{"compound": "K3RhF6", "space_group": "P21/c, no. 14", "method": "DFT-HSE06", "calculated band gap [eV]": 4.71}
{"compound": "titanite-type CaSi2O5", "method": "evGW0", "calculated band gap [eV]": 8.71}
{"compound": "Ni3As", "space_group": "Pm-3m, no. 221", "method": "DFT-PBE", "calculated band gap [eV]": 0.00}
{"compound": "KSb(PO4)2", "space_group": "R-3, no. 148", "method": "DFT-r2SCAN", "calculated band gap [eV]": 4.07}
{"compound": "BaPbTi2O6", "space_group": "Amm2, no. 38", "method": "DFT-HSE06", "calculated band gap [eV]": 3.00}
{"compound": "Sr2ScSn2", "space_group": "Cmcm, no. 63", "method": "DFT-r2SCAN", "calculated band gap [eV]": 0.00}
{"compound": "RbTlMg2F6", "space_group": "Fm-3m, no. 225", "method": "DD-r2SCANH with spin-orbit coupling", "calculated band gap [eV]": 8.03}
{"compound": "KCu(OH)2", "space_group": "P21/c, no. 14", "method": "r2SCAN+rVV10", "calculated band gap [eV]": 2.68}
{"compound": "BaNiAs", "space_group": "P63/mmc, no. 194", "method": "DFT-PBEsol", "calculated band gap [eV]": 0.00}
{"compound": "CaZn3C2O8", "space_group": "P21/m, no. 11", "method": "DFT-HSE06", "calculated band gap [eV]": 4.90}
{"compound": "AcN", "space_group": "Fm-3m", "method": "DFT-r2SCAN", "calculated band gap [eV]": 0.00}
{"compound": "Ge3O5F2", "space_group": "Immm, no. 71", "method": "DFT-HSE06", "calculated band gap [eV]": 4.11}
{"compound": "K2PtF6", "space_group": "Fm-3m", "method": "r2SCAN+rVV10", "calculated band gap [eV]": 3.19}
{"compound": "PaB2", "space_group": "P6/mmm, no. 191", "method": "DFT-PBE", "calculated band gap [eV]": 0.00}
{"compound": "rock salt calcium telluride", "measured": "optical gap 4.1 eV", "method": "DD-RSH-CAM with spin-orbit coupling", "calculated band gap [eV]": 2.43}
{"compound": "KRuAs", "space_group": "P4/nmm, no. 129", "method": "r2SCAN+rVV10", "calculated band gap [eV]": 0.00}
{"compound": "bismuth bromide", "space_group": "C2/m, no. 12", "method": "HSE06+D3", "calculated band gap [eV]": 3.43}
{"compound": "γ-bismuth triborate", "space_group": "P21/c, no. 14", "measured": "BiB3O6 (C2): band gap 4.55 eV (single crystal)", "method": "DFT-HSE06", "calculated band gap [eV]": 4.93}
{"compound": "ThCu2", "space_group": "P6/mmm", "method": "DFT-r2SCAN", "calculated band gap [eV]": 0.00}
{"compound": "RbNbB2O6", "space_group": "Cm, no. 8", "method": "DFT-HSE06", "calculated band gap [eV]": 5.74}
{"compound": "LaTh3N5", "space_group": "R3m, no. 160", "method": "DFT-HSE06", "calculated band gap [eV]": 1.98}
{"compound": "AcAlO3", "space_group": "Pm-3m", "method": "DFT-HSE06", "calculated band gap [eV]": 5.59}
{"compound": "Mg2CdF6", "space_group": "P-31m, no. 162", "method": "DFT-HSE06", "calculated band gap [eV]": 7.26}
{"compound": "CuCdI3", "space_group": "R-3m, no. 166", "method": "optB86b-vdW", "calculated band gap [eV]": 0.98}
{"compound": "RbScS2", "space_group": "R-3m, no. 166", "system": "start: r²SCAN", "method": "GW (G0W0@r2SCAN)", "calculated band gap [eV]": 3.46}
{"compound": "CsCa(CN)3", "space_group": "Fm-3m, no. 225", "method": "r2SCAN+rVV10", "calculated band gap [eV]": 5.47}
{"compound": "MnOCl", "space_group": "P21/m", "method": "r2SCAN+rVV10", "calculated band gap [eV]": 0.82}
{"compound": "SrCu2O2", "space_group": "I41/amd, no. 141", "measured": "band gap 3.34 eV (polycrystal, spectroscopic ellipsometry)", "method": "DD-r2SCANH with spin-orbit coupling", "calculated band gap [eV]": 3.53}
{"compound": "6R-lead iodide", "space_group": "R-3m, no. 166", "measured": "PbI2 (2H, P-3m1): band gap 2.55 eV (single crystal, 4.5 K, extrapolated from n = 2, 3 exciton lines, E perpendicular to c, exciton series limit)", "method": "an optimally tuned hybrid with spin-orbit coupling", "calculated band gap [eV]": 2.60}
{"compound": "NaCaVO4", "space_group": "Cmcm, no. 63", "system": "start: HSE06", "method": "GW (G0W0@HSE06)", "calculated band gap [eV]": 6.77}
{"compound": "ordered Cs0.5K0.5S", "space_group": "P63/mmc, no. 194", "method": "DFT-HSE06", "calculated band gap [eV]": 2.48}
{"compound": "KRhIn3", "space_group": "Pm-3m", "method": "DFT-r2SCAN", "calculated band gap [eV]": 0.00}